DFT results

With WC, we obtain for BaGa2 [I4_1/amd] a calculated band gap of 0.00 eV.
With HSE06 hybrid DFT, we obtain for NbAu [Cmme] a bulk modulus of 169 GPa.
With r2SCAN+D3(BJ)-ATM, we obtain for ordered Mg0.2Zn0.8S [I-4] (remark: without LO-TO splitting) a top optical phonon of 370 cm⁻¹.
Calculations on Nb2W4Mo3 [P-3m1] with r2SCAN meta-GGA yield a resistivity from phonons at 300 K (in the basal plane) of 5.298 μΩ cm, a resistivity from phonons at 300 K (along c) of 5.553 μΩ cm, an electron-phonon coupling constant λ of 0.229 and an electrons' mean free path at 300 K of 19.14 nm.
With HSEsol+SOC, we obtain for ZrVSn [I4/mmm] a volume of 18.8 Å³ per atom.
With HSE06 hybrid DFT, we obtain for ordered GeS0.8Se0.2 [I4/mmm] a calculated band gap of 0.23 eV.
With r2SCAN meta-GGA, we obtain for PbHg4Se4Te [I-4m2] (remark: without LO-TO splitting) a top optical phonon of 160 cm⁻¹.
With DFT (PBEsol), we obtain for Ta2W2O11 [R-3m] (remark: doubtful: it includes the strain energy of another functional's geometry) an energy of formation of -2.55 eV per atom.
Calculations on V4Ni [C2/m] with r2SCAN+rVV10 yield a volume of 12.5 Å³ per atom.
Calculations on TiSiO4 [I-4] with MACE-MPA-0 (machine-learned potential) yield a lowest optical phonon at the zone centre (negative if imaginary) of 76.92 cm⁻¹.
With r2SCAN meta-GGA, we obtain for ordered Sr0.75Ca0.25F2 [Pm-3m] a mean lattice thermal conductivity at 300 K of 5.433 W/(m K) and a mean lattice thermal conductivity at 300 K with a single isotope of each element of 5.441 W/(m K).
Calculations on RhAs2 [P2_1/c] with DFT-LDA yield a volume of 16.9 Å³ per atom.
Calculations on YAgO2 [C2/m] with DFT (PBEsol) (remark: doubtful: it relaxed to a cell whose proportions differ from the given one's by over 8%) yield a calculated smallest direct gap of 3.018 eV.
Calculations on PtAu2 [C2/m] with SevenNet-l3i5 (machine-learned potential) yield a volume of 17.2 Å³ per atom.
With HSE06 hybrid DFT, we obtain for ordered Cs0.5Rb0.5CdP [P4mm] a calculated band gap of 1.26 eV.
With PBEsol+DMFT, we obtain for Heusler MnRh2Al a largest lasting moment of a d shell in the paramagnet of 3.881 μB and a largest instantaneous moment of a d shell of 4.000 μB.
When unstrained Ni0.5Pt0.5 (alloy, Fm-3m) is measured, the ordered moment is 0.28 μB (for Ni, magnetic diffuse neutron scattering). Calculations on NiPt [P4/mmm] (on the lattice of RuPt) with r2SCAN+SOC yield a density of states within about 0.2 eV of the Fermi level of 1.219 states/eV per atom, a largest spin moment on one atom of 0.979 μB and a largest orbital moment on one atom, in size of 0.078 μB.
Experimentally, RuAl2 (Fddd) has a density of 6.206 g/cm³ (X-ray) and a = 8.011, b = 4.716, c = 8.788 Å (orthorhombic TiSi2 type, ceramic, powder XRD, on the paper's own axes). Calculations on RuAl2 [Fddd] with r2SCAN meta-GGA yield a density of 6.250 g/cm³, a mean distance to the nearest neighbour of 2.569 Å, a lattice constant a of 4.704 Å, a lattice constant b of 7.977 Å, a lattice constant c of 8.782 Å and a shortest distance from Ru to another atom of 2.569 Å.
Calculations on Lu2NbPO8 [P-42m] with MACE-MPA-0+D3(BJ) (machine-learned potential) yield a shear modulus (Hill average) of 35.97 GPa, a Young's modulus (Hill average) of 101.0 GPa, a highest zone-centre vibration of the computed cell of 907.1 cm⁻¹, a Poisson's ratio (Hill average) of 0.404, a longitudinal speed of sound in a polycrystal of 5.457 km/s and a transverse speed of sound in a polycrystal of 2.188 km/s.
Experimentally, unstrained ZnS (4-layer polytype, P63mc) has a volume of 19.81 Å³/atom (diffraction). Calculations on ZnS [P3m1] (-1.5% (10-10) biaxial strain) with Stillinger-Weber (force field) yield a volume of 19.5 Å³ per atom.
With HSE06 hybrid DFT, we obtain for Zr2N2Se [P63/mmc] (+1% biaxial strain in the (0001) plane) a calculated band gap of 1.16 eV.
With r2SCAN meta-GGA, we obtain for Cs2PuBrCl5 [Cm] (remark: doubtful: it includes the strain energy of another functional's geometry) an energy of formation of -2.23 eV per atom.
Calculations on Pb3Ge3Si2 [Pmm2] with WC (remark: doubtful: it includes the strain energy of another functional's geometry) yield an energy of formation of 0.29 eV per atom.
With DFT (PBEsol), we obtain for VCrNi8 [P4/m] (-1.2% biaxial strain in the (001) plane) a volume of 10.4 Å³ per atom.
Calculations on HfZrH4 [P4/mmm] with r2SCAN meta-GGA yield a density of 8.559 g/cm³, a mean distance to the nearest neighbour of 2.049 Å, a mean distance from Zr to its 8 nearest neighbours of 2.070 Å and a mean distance from Hf to its 8 nearest neighbours of 2.044 Å.
Calculations on Ba2PtCu [R3m] with optPBE-vdW yield an energy of formation of -0.52 eV per atom.
With HSE06 hybrid DFT, we obtain for Ca2NiPtIn4 [Amm2] a density of states within about 0.2 eV of the Fermi level of 0.354 states/eV per atom, a shear modulus (Hill average) of 34.70 GPa, a Young's modulus (Hill average) of 88.85 GPa, a Poisson's ratio (Hill average) of 0.280, a longitudinal speed of sound in a polycrystal of 3.909 km/s and a transverse speed of sound in a polycrystal of 2.161 km/s.
With HSEsol, we obtain for KInCl3 [R3] (+1% (0001) biaxial strain) a calculated smallest direct gap of 3.333 eV.
With PET-OMat-S (machine-learned potential), we obtain for Rb2HgTe [Fm-3m] (remark: without LO-TO splitting) a top optical phonon of 71 cm⁻¹.
With HSE06 hybrid DFT, we obtain for Cs3Au3P2 [R-3m] (+2.25% uniaxial strain along [11-20], other dimensions held) a calculated smallest direct gap of 1.796 eV, an energy relative to the unstrained cell of 1.136 meV/atom and a uniaxial stress, positive in tension of 0.469 GPa.
With DFT (PBEsol), we obtain for Rb2CrF4 [I4/mmm] (remark: without LO-TO splitting) a top optical phonon of 406 cm⁻¹.
Calculations on Zn7SeTe6 [R3m] with DFT-LDA yield an energy of formation of -0.45 eV per atom.